{"formula": "ZnMgSe₂", "sg": "Pna2₁", "case": "(110) face", "xc": "r²SCAN+rVV10", "surface energy σ [J/m^2]": 0.53}
{"formula": "W₃Si", "sg": "P4/nmm", "measured": "W3Si (A15, Pm-3n): band gap 0 eV (a metal, no gap)", "xc": "r2SCAN", "calculated E_gap [eV]": 0.00}
{"formula": "Cu₃Ni₉O", "sg": "P-31m", "case": "(0001) face, slab: large", "xc": "RPBE", "DFT-RPBE adsorption energy E_ads of O [eV]": 0.23, "OH adsorption energy (RPBE) [eV]": 0.00, "ΔE(*O) − ΔE(*OH) (GGA-RPBE) [eV]": 0.23}
{"formula": "MoSc₂Si₂", "sg": "P4/mbm", "xc": "r2SCAN", "ρ [g/cm3]": 4.68, "decomposition energy (negative if stable) [meV atom⁻¹]": 71, "energy of cohesion [eV/atom]": 5.29, "density of states at the Fermi energy [per eV per atom]": 0.51}
{"formula": "Rh₂₈CsTe₄", "sg": "P4/mmm", "xc": "r2SCAN", "ρ [g/cm3]": 9.72, "decomposition energy (negative if stable) [meV atom⁻¹]": 26, "energy of cohesion [eV/atom]": 5.03, "density of states at the Fermi energy [per eV per atom]": 1.01}
{"formula": "strontium metasilicate (SrSiO₃)", "sg": "P-1", "xc": "an estimate of Ce³⁺'s light (PBEsol ΔSCF and a learned potential's force constants)", "predicted Stokes shift ΔS of the Ce³⁺ activator [eV]": 0.20, "predicted full width at half maximum of each of the two Ce³⁺ emission sub-bands at 300 K [meV]": 182}
{"formula": "Ti2TaAl2C2", "sg": "R-3m", "xc": "r2SCAN", "net magnetic moment μ [μB/atom]": 0.00}
{"formula": "HfY₅N₆", "sg": "C2/m", "xc": "r2SCAN", "shear modulus G [GPa]": 140, "Young's modulus E [GPa]": 335}
{"formula": "half-Heusler IrZrSb", "xc": "r²SCAN+rVV10", "formation enthalpy [eV/atom]": -1.09}
{"formula": "PbSb2O6-type strontium metaantimonate", "sg": "P-31m", "case": "(0001) face, same facet, different termination", "xc": "r2SCAN", "remark": "may be polar", "surface energy σ [J/m^2]": 2.20}
{"formula": "GaLa₄N₅", "sg": "Cmc2₁", "case": "(100) face", "xc": "r²SCAN+rVV10", "remark": "about 0.7 eV more on a face of like energy", "IE (semilocal DFT) [eV]": 2.69, "electron affinity χ from a semilocal functional [eV]": 1.31}
{"formula": "magnesium aluminate (MgAl₂O₄)", "sg": "R3m", "measured": "MgAl2O4 (spinel, Fd-3m): bulk modulus 197.9 GPa (298 K, adiabatic, from single-crystal constants)", "xc": "r2SCAN", "compression modulus [GPa]": 196}
{"formula": "Nb₈O₉N₇", "sg": "Pmm2", "case": "(001) face, slab: large", "xc": "learned potential, on a structure that it relaxed and DFT didn't", "CO adsorption energy from a machine learning potential (structure relaxed with that potential, not DFT) [eV]": -0.42}
{"formula": "ZnCu₄AgO₈", "sg": "I-4m2", "xc": "r2SCAN", "compression modulus [GPa]": 172}
{"formula": "BaTa2O6", "sg": "P4/mmm", "xc": "r2SCAN", "net magnetic moment μ [μB/atom]": 0.00}
{"formula": "Be₂ZnCs₂Te₄", "sg": "Ibam", "xc": "r²SCAN+rVV10", "shear modulus G [GPa]": 15, "Young's modulus E [GPa]": 38}
{"formula": "AlGaCuO₄", "sg": "P4₁22", "case": "(112) face", "xc": "r²SCAN+U", "surface energy σ [J/m^2]": 1.41}
{"formula": "Sc2Ta3Hg2C4", "sg": "P63/mmc", "case": "(0001) surface", "xc": "r2SCAN", "surface energy σ [J/m^2]": 0.88}
{"formula": "IrSb2", "sg": "P21/c", "case": "(100) surface", "xc": "RPBE", "DFT-RPBE adsorption energy E_ads of H [eV]": -0.32}
{"formula": "GaAc₂N₃", "sg": "C2/c", "case": "(010) face, against: GaN", "xc": "DD-RSH-CAM, as a correction to r²SCAN+rVV10", "remark": "about 1.3 eV more on a face of like energy", "DD-RSH-CAM ionization potential [eV]": 2.64, "electron affinity χ calculated with DD-RSH-CAM [eV]": -0.24}
{"formula": "NiPt3Zn4", "sg": "P2/m", "xc": "r2SCAN", "compression modulus [GPa]": 188}
{"formula": "Si2P3H", "sg": "Cc", "xc": "r2SCAN", "average volume per atom [Å3/atom]": 17.8}
{"formula": "V₃Cr₂Sc₃Co₄O₁₆", "sg": "P2", "xc": "r2SCAN", "largest site-resolved magnetic moment [μ_B]": 2.40, "μ_0M_s [T]": 0.00, "FM stabilisation energy against the most favourable competing order [meV per magnetic atom]": -84}
{"formula": "Cu₂SeS", "sg": "P3m1", "case": "(11-20) face", "xc": "r2SCAN", "work function Φ [eV]": 5.39}
{"formula": "PtNiGe", "sg": "P4/nmm", "case": "(111) face, NSP calculation", "xc": "r2SCAN", "work function Φ [eV]": 5.03}
{"formula": "Ta6MoN7", "sg": "P-6", "xc": "r2SCAN", "formation enthalpy [eV/atom]": -1.20}
{"formula": "NiTi17N18", "sg": "P4/mmm", "xc": "r2SCAN", "net magnetic moment μ [μB/atom]": 0.00}
{"formula": "Ga₃AuAs₂Te₂", "sg": "P-4m2", "xc": "r2SCAN", "net magnetic moment μ [μB/atom]": 0.00}
{"formula": "WIn₁₈N₂₀", "sg": "P2₁/m", "xc": "r2SCAN", "compression modulus [GPa]": 125}
{"formula": "Pd2GaSn3", "sg": "R-3m", "case": "(10-17) surface", "xc": "r2SCAN", "work function Φ [eV]": 4.38}
{"formula": "Ba₄LiNa₃Te₄F₄", "sg": "P-42m", "case": "(110) face", "xc": "r²SCAN+rVV10", "surface energy σ [J/m^2]": 0.76}
{"formula": "Cu₃Ir₂", "sg": "R-3m", "case": "(0001) face, slab: large", "xc": "RPBE", "DFT-RPBE adsorption energy E_ads of O [eV]": 0.74, "CO adsorption energy (RPBE) [eV]": -0.60, "ΔE(*O) − ΔE(*CO) (GGA-RPBE) [eV]": 1.33}